First-principles data

* CsRb2MgBr5 (space group Immm), +1.5% biaxial strain in the (100) plane: r²SCAN+D3(BJ) minimum optical phonon frequency ω_min at the Γ point (imaginary modes negative) 41.61 cm⁻¹, direction-averaged optical dielectric constant 2.661, static refractive index n(0) averaged over directions 1.631
* InHfTe₂ (space group R3̄m): r2SCAN ρ_0λ within the basal plane 16.31 10⁻¹⁶ Ω m², bulk resistivity × MFP, c direction 90.31 10⁻¹⁶ Ω m²
* Au₂Rb₄HCl (space group P2/m): PBEsol shear sound speed (polycrystalline) 1.164 km/s, Θ_D (elastic) 117.3 K
* InCdIr₄Sr₄Si₂ (space group I4mm): r²SCAN+rVV10 (remark: doubtful: it includes the strain energy of another functional's geometry) formation enthalpy -0.55 eV per atom
* L21 AlCo₂Ti, biaxially strained by +2.4% in the (001) plane: r2SCAN magnetic moment per atom 0.25 μ_B/atom; vs experimental value: unstrained AlCo2Ti (L2_1, Fm-3m): saturation moment per atom = 0.177 μB
* AsP₃ (space group R3): M05 computed band gap 2.49 eV
* Nb2S (space group P4/nmm), +3% uniaxial strain along [110]: HSEsol DOS near E_F (about ±0.2 eV) 0.489 states/eV per atom
* GaCdZr₄ (space group I422), +1% uniaxial deformation along [110]: HSEsol+SOC computed band gap 0.00 eV
* CuPd₂Fe (space group P4/mmm), +0.75% uniaxial deformation along [001]: r2SCAN magnetic moment per atom 0.94 μ_B/atom
* AlBN₂ (space group R3m), applied [11̄00]–[0001] shear of +1.5%: PBEsol computed band gap 2.75 eV
* rocksalt scandium monosulfide (space group Fm3̄m), +2.4% uniaxial deformation along [110]: PBEsol DOS near E_F (about ±0.2 eV) 0.508 states/eV per atom, average Fermi velocity 7.366 10⁵ m/s, strain energy 3.665 meV atom⁻¹, uniaxial normal stress (compression negative) 2.814 GPa
* Nd2Ru2GeSi (space group P4mm), at 4 GPa: PBEsol a 4.177 Å, lattice parameter c 6.582 Å, ρ 8.548 g cm⁻³, ⟨d_NN⟩ 2.607 Å, mean distance between the neodymium site and the 10 closest atoms 3.085 Å
* Hf2ZnN (space group R-3m), -1.2% biaxial strain in the (0001) plane: r2SCAN (remark: without LO-TO splitting) highest optical phonon frequency at Γ 540 cm⁻¹
* LaCo2PbSi (space group I4mm): r2SCAN formation enthalpy -0.31 eV per atom
* GaYO₂S (space group P4mm): GW (G0W0@r²SCAN) computed band gap 4.04 eV
* Zn₂La₂PSbO₂ (space group P4mm), +3% uniaxial deformation along [100]: r2SCAN (remark: without LO-TO splitting) highest optical phonon frequency at Γ 412 cm⁻¹
* barium hexafluorosilicate (space group R3̄m), +2% uniaxial deformation along [0001]: HISS average volume per atom 13.3 A^3/atom; vs experimental value: unstrained BaSiF6 (R-3m): volume = 13.08 Å³/atom (diffraction)
* Al₂Cu₂SO₃ (space group Cm): r2SCAN ρ 4.820 g cm⁻³, ⟨d_NN⟩ 1.940 Å, a 11.62 Å, b-axis length 3.020 Å, lattice parameter c 5.135 Å, angle β between the conventional lattice vectors a and c 93.44 degrees
* Ga₂In₂N₃As (space group Cm): HSE06 computed band gap 0.00 eV
* BeCN2 (space group I-4m2), at 5 GPa: HSE06 a 2.919 Å, lattice parameter c 8.521 Å, ρ 2.243 g cm⁻³, ⟨d_NN⟩ 1.342 Å, smallest first-neighbour distance of beryllium 1.723 Å, longest Be–neighbour distance in the first coordination sphere 1.723 Å
* Zn₂HgTe₃ (space group P3m1), applied [11̄00]–[112̄0] shear of +1.2%: r2SCAN (remark: without LO-TO splitting) highest optical phonon frequency at Γ 184 cm⁻¹
* B₃N₂P (space group C222), under 3 GPa pressure: PBEsol (remark: without LO-TO splitting) highest optical phonon frequency at Γ 1099 cm⁻¹
* GaAuSSe (space group P6₃mc), constrained to the InGaSSe lattice: HSE06+D3(BJ) (remark: without LO-TO splitting) highest optical phonon frequency at Γ 302 cm⁻¹
* CaLi₄N₂ (space group R3̄m): PET-OMat-S (machine-learned potential) minimum optical phonon frequency ω_min at the Γ point (imaginary modes negative) -114.6 cm⁻¹
* CoRhMo₂ (space group Pmmm), +1.2% uniaxial deformation along [001]: PBEsol average volume per atom 13.5 A^3/atom
* MoWO5 (space group I4mm): r2SCAN bulk modulus K 157 GPa
* Ta₂Se (space group P4/nmm), biaxially strained by +2% in the (001) plane: rVV10 minimum optical phonon frequency ω_min at the Γ point (imaginary modes negative) 45.12 cm⁻¹
* Zr₂S (space group P6₃/mmc), +0.75% uniaxial deformation along [0001]: PBEsol (remark: without LO-TO splitting) highest optical phonon frequency at Γ 326 cm⁻¹
* PtIrScAl (space group F4̄3m): HSE06 computed band gap 0.00 eV
* GaTlLa₄Mg₂N₂ (space group I4/mmm): HSE06 DOS near E_F (about ±0.4 eV) 0.268 states/eV per atom, shear modulus (VRH average) 48.90 GPa, Hill-averaged Young's modulus 120.2 GPa, maximum zone-centre vibrational frequency of the computational cell 388.5 cm⁻¹, Hill-averaged Poisson ratio 0.229, longitudinal sound speed in the polycrystalline material 4.643 km/s
* Cd4SeTe3 (space group Pm), -1.5% biaxial strain in the (001) plane: PET-OMAD-S (machine-learned potential) strain energy 2.702 meV atom⁻¹, average in-plane normal stress (+ tensile, − compressive) -0.892 GPa
* SnInAg (space group P6₃mc): r2SCAN DOS near E_F (about ±0.2 eV) 0.437 states/eV per atom, unscreened plasma energy averaged over polarisation directions 7.226 eV, ħω_p,ab 7.296 eV, c-axis unscreened plasma energy 7.084 eV, (ρλ)_avg over directions 10.20 10⁻¹⁶ Ω m², ρ_0λ within the basal plane 10.30 10⁻¹⁶ Ω m²